Compound & Symmetry & System & Functional & Remark & Result & experimental value \\
\hline
CuPtAsSe2 & P2/c, #13 & - & r2SCAN+rVV10 & - & mass per unit volume 7.68 g/cm3; decomposition energy (negative if stable) 405 meV atom⁻¹; atomisation energy per atom 3.74 eV per atom; density of states at the Fermi energy 0.27 per eV per atom & - \\
Co8Ir & I4/mmm, #139 & - & r2SCAN meta-GGA & - & magnetization M 1.8 μ_B/atom & - \\
SrCu11 & I41/amd, #141 & - & r2SCAN meta-GGA & - & modulus of rigidity 46 GPa; modulus of elasticity in tension 121 GPa & - \\
La5Pb4(010) surface & Pnma, #62 & - & r2SCAN meta-GGA & - & work function Φ 4.1 eV & - \\
NaGeSbO5(100) surface & C2/c, #15 & - & r2SCAN meta-GGA & - & surface energy 1.2 J m⁻² & - \\
AlTi2O5 & Cmcm & - & r2SCAN+U & the magnetic order is undecided & highest magnetic moment on any atom 0.34 μB; saturation magnetization 0.13 T; min(E_non-FM) − E_FM 1 meV per magnetic atom & - \\
delafossite AgInO2 & R-3m & - & HSE06 hybrid DFT & - & calculated minimum vertical gap between the valence and conduction bands 2.56 eV; calculated band gap with SOC 1.63 eV & smallest direct gap 3.0 eV (3-layer polytype, powder, diffuse reflectance), band gap 2.0 eV \\
3R-CuAlO2 & - & - & r2SCAN meta-GGA & - & mass per unit volume 5.14 g/cm3; decomposition energy (negative if stable) -27 meV atom⁻¹; atomisation energy per atom 5.58 eV per atom & density 5.06 g/cm³ (delafossite) \\
BaCu9Sn4 & I4/mcm, #140 & - & r2SCAN meta-GGA & - & magnetization M 0.0 μ_B/atom & - \\
Ca2NI & P63/mmc, #194 & - & HSE06 hybrid DFT & - & V/N 23 Å³/atom & - \\
FeIn(BO3)2 & R-3, #148 & neutral vacant oxygen site & r2SCAN+U & - & total magnetic moment difference (cell with one vacancy minus perfect cell) 2 μB & - \\
PrIr3B2 & P6/mmm, #191 & - & r2SCAN meta-GGA & - & modulus of rigidity 74 GPa; modulus of elasticity in tension 199 GPa & - \\
BaSiP2 & C2/c, #15 & - & r2SCAN+rVV10 & - & mass per unit volume 3.85 g/cm3; decomposition energy (negative if stable) -17 meV atom⁻¹; atomisation energy per atom 4.43 eV per atom & - \\
Sc6In2O(100) surface & Fm-3m, #225 & - & r2SCAN meta-GGA & on the Sc4O side of (100), with the saddle 3.95 eV below the gas & r2SCAN activation energy for N2 dissociation from the gas phase 0.00 eV & - \\
Fe2Co(213) surface & I4/mmm, #139 & - & r2SCAN meta-GGA & - & work function Φ 4.1 eV & - \\
Zr35N40S & P1, #1 & no spin & r2SCAN meta-GGA & - & V/N 13 Å³/atom & - \\
Ag2In2SiS6 & Cc, #9 & - & r2SCAN+rVV10 & - & magnetization M 0.0 μ_B/atom & - \\
ScRhSi2 & Pnma & (211) surface & r2SCAN meta-GGA & - & work function Φ 4.2 eV & - \\
CaGeO3 perovskite & Pnma, #62 & - & r2SCAN, harmonic & - & lowest zone-centre optical mode frequency calculated with r2SCAN (negative if imaginary) 150 cm⁻¹; max. phonon frequency at q = 0 (r2SCAN, without NAC) 794 cm⁻¹; softest cell-doubling zone-boundary phonon in r2SCAN (imaginary frequencies given as negative) 105 cm⁻¹; r2SCAN imaginary soft-mode frequency (most negative value, 0 if none) 0 cm⁻¹; upper limit of the r2SCAN phonon spectrum 794 cm⁻¹; first moment of the normalized r2SCAN phonon density of states 368 cm⁻¹ & - \\
LaWBO6 & P21, #4 & - & a learned potential, on slabs that it relaxed and DFT didn't & - & area-weighted surface energy of the Wulff shape (MLIP-relaxed slabs, no DFT relaxation) 0.91 J m⁻²; surface area share of the dominant form in the equilibrium morphology (slabs relaxed by ML potential, not DFT) 31 %; Wulff shape flatness (MLIP-relaxed slabs, no DFT relaxation) 1.05; elongation of the equilibrium crystal shape from slabs relaxed with a machine-learned potential rather than DFT 1.3; Wulff shape sphericity (MLIP-relaxed slabs, no DFT relaxation) 0.904 & - \\
Ti3Fe5P4 & Pm & - & r2SCAN meta-GGA & - & magnetization M 0.0 μ_B/atom & - \\
Sb3Te4 & R-3m, #166 & no spin & r2SCAN+rVV10 & - & V/N 32 Å³/atom & - \\
Hf3TiN4 & R-3m & anion: N & r2SCAN meta-GGA & - & hydrolysis reaction energy ΔE for NH3 generation -1.79 eV per H₂O & - \\
Ca2SnN2 & P42/mbc, #135 & - & r2SCAN meta-GGA & - & compression modulus 80 GPa & - \\
ordered AlSb0.75As0.25 & P-43m, #215 & - & DD-r2SCANH with spin-orbit coupling & - & calculated band-gap energy 1.4 eV & - \\
spinel ZnIn2O4 & Fd-3m, #227 & neutral vacant oxygen site & r2SCAN with the RPA's correction & - & RPA-corrected E_f(V_O) 4.54 eV & - \\
AgGe3Te4 & Pm & - & r2SCAN meta-GGA & - & mass per unit volume 6.55 g/cm3; atomisation energy per atom 2.97 eV per atom; density of states at the Fermi energy 0.36 per eV per atom & - \\
α-ZnP2 & - & - & r2SCAN+rVV10 & - & magnetization M 0.0 μ_B/atom & - \\
O1-NiO2 & P-3m1, #164 & aluminum dopant on a nickel site & the study of a defect in HSE06 (with r2SCAN+rVV10's lattice and size correction) & - & HSE06 defect acceptor level above the VBM 0.58 eV; deepest defect level from the nearest band edge (HSE06) 0.58 eV & - \\
Y2(CN2)3 & C2/m & interstitial Cu & r2SCAN meta-GGA & - & change in total cell magnetisation on addition of one copper atom 0.00 μB & - \\
CuNiPdO4(001) surface & Imma, #74 & - & r2SCAN meta-GGA & - & surface energy 1.2 J m⁻² & - \\
Ta5Ga2C3 & R-3m, #166 & - & r2SCAN meta-GGA & - & V/N 14 Å³/atom & - \\